Calculated properties

formula  space group  case  functional  remark  result  experimental value
CrMoO5  No. 85  -  PBE+U  -  net magnetization 0.29 μB/atom  -
Lu2Mn2O5  No. 55  -  PBE+U  -  net magnetization 0.00 μB/atom  -
alpha-LiBi  -  +2.4% uniaxial strain along [100]  r²SCAN  doubtful: the k-mesh, or the interpolation on it, may be too coarse  lowest ω_opt(Γ) (< 0 if imaginary) 160.3 cm-1  -
Al2NP  No. 166  +0.75% uniaxial strain along [1-100]  GGA-PBEsol  -  density of states N(E) averaged over approximately E_F ± 0.2 eV 0.206 states/eV per atom; mean Fermi speed 8.186 10⁵ m/s; elastic strain energy 0.003 meV/atom; σ (uniaxial, tension positive) 0.263 GPa  -
Cd3ZnS3Se  No. 160  +0.8% biaxial strain in the (10-10) plane  PBEsol+D3  -  calculated lowest direct bandgap 1.193 eV  -
Al2B2N3As  No. 25  at 2 GPa  GGA-PBEsol  -  calculated lowest direct bandgap 0.899 eV  -
KScAlTaO6  P4mm  -  GGA-PBE  doubtful  orientationally averaged effective hole mass (harmonic average) 1.632 mₑ  -
SnGe3S4  No. 6  -  GGA-PBE  doubtful  electron effective mass 0.25 mₑ  -
rhombohedral perovskite lanthanum aluminium oxide  -  +2.4% uniaxial strain along [1-100], other dimensions held  LDA  -  calculated lowest direct bandgap 3.696 eV  unstrained LaAlO3 (perovskite, R-3c): band gap = 5.6 eV
TiTaNb2N4  No. 123  at 6 GPa  PET-OMat-S (machine-learned potential)  -  cell volume per atom 10.5 A^3/atom  -
HgPbSSe  No. 156  -  GGA-PBE  -  cell volume per atom 34.1 A^3/atom  -
NdGaGe  No. 187  -  GGA-PBE  not the ground state  calculated band gap E_g 0.00 eV  -
BaSrTiNbO6  No. 216  on the lattice of BaSrHfNbO6  r²SCAN  -  density of states N(E) averaged over approximately E_F ± 0.2 eV 0.236 states/eV per atom  -
Ga2AlN3  No. 156  +3% uniaxial strain along [11-20], other dimensions held  B3LYP  -  calculated lowest direct bandgap 3.985 eV  Ga2AlN3 (alloy, P63mc): band gap = 4.09 eV (film, photoluminescence peak)
Lu2Pd2Si  No. 127  -  r²SCAN  -  formation energy per atom -0.79 eV per atom  -
HfSiC2  No. 8  -3% biaxial strain in the (001) plane  LDA  -  lattice parameter a 26.05 Å; lattice parameter b 3.105 Å; lattice parameter c 5.630 Å; density ρ 8.555 g/cm³; mean distance to the closest neighbouring atom 1.941 Å; shortest center-to-vertex distance in the Hf coordination polyhedron 2.060 Å  -
BaSnHf2O6  P4/mmm  -  GGA-PBEsol  -  formation energy per atom -2.91 eV per atom  -
LaB6  Pm-3m  on the lattice of CaB6  MACE-MPA-0 (machine-learned potential)  -  lowest ω_opt(Γ) (< 0 if imaginary) 178.9 cm-1  -
anti-La2O3-type Mg3Sb2  -  -0.75% biaxial strain in the (0001) plane  r²SCAN  -  elastic strain energy 1.064 meV/atom; mean in-plane normal stress in the tension-positive convention -0.870 GPa  -
BiNi7O12  No. 8  -  PBE+U  -  lattice parameter a 10.31 Å; lattice parameter b 7.329 Å; lattice parameter c 7.323 Å; conventional-cell β 134.5 degrees  -
HfPtSi  Pnma  +1.5% uniaxial strain along [001]  GGA-PBEsol  -  elastic strain energy 3.016 meV/atom; σ (uniaxial, tension positive) 4.101 GPa  -
wurtzite ZnSe  P63mc  -0.5% uniaxial strain along [0001]  GGA-PBE  -  elastic strain energy 0.250 meV/atom; σ (uniaxial, tension positive) -0.499 GPa  -
AlPb2NbO6  No. 107  Amm2 order with 100% unlike pairs  GGA-PBE  -  cell volume per atom 12.4 A^3/atom  -
HfZrN2  No. 123  +1% uniaxial strain along [100]  rev-vdW-DF2  -  cell volume per atom 11.9 A^3/atom  -
Al2NiCu  No. 225  -  MACE-MPA-0 (machine-learned potential)  without LO-TO splitting  highest-frequency Γ mode without LO–TO splitting 318 cm-1  -
AlB2-type titanium diboride  No. 191  -  r²SCAN  -  C33 468.4 GPa; C44 263.9 GPa; isotropic Poisson ratio (VRH) 0.117; v_L (polycrystal) 11.70 km s⁻¹; transverse wave speed c_T in a polycrystalline solid 7.706 km s⁻¹; Debye characteristic temperature from elastic data 1229 K  C33 = 440 GPa (single crystal), C44 = 250 GPa (single crystal), Poisson's ratio = 0.11 (AlB2 type), longitudinal speed of sound = 10850 m/s, or 10.85 km/s (ceramic, ultrasonic), transverse speed of sound = 7450 m/s (ceramic, ultrasonic), Debye temperature = 1024 K
CaLi2Si2  No. 139  at 6 GPa  LDA  -  calculated band gap E_g 0.00 eV  -
beta-chromium orthophosphate  -  -1.5% biaxial strain in the (001) plane  r²SCAN  not the ground state  net magnetization 0.50 μB/atom  -
I-aurous bromide  No. 141  +3.6% shear strain between [001] and [100]  B3LYP  -  calculated lowest direct bandgap 3.023 eV  -
GeZnO2  No. 115  -  GGA-PBE  -  formation energy per atom -1.00 eV per atom  -
Zn3SeTe2  No. 156  +1% biaxial strain in the (0001) plane  Stillinger-Weber (force field)  -  elastic strain energy 2.008 meV/atom; mean in-plane normal stress in the tension-positive convention 1.171 GPa  -
LaYTa2O8  No. 3  -  PBE0  -  calculated lowest direct bandgap 6.498 eV  -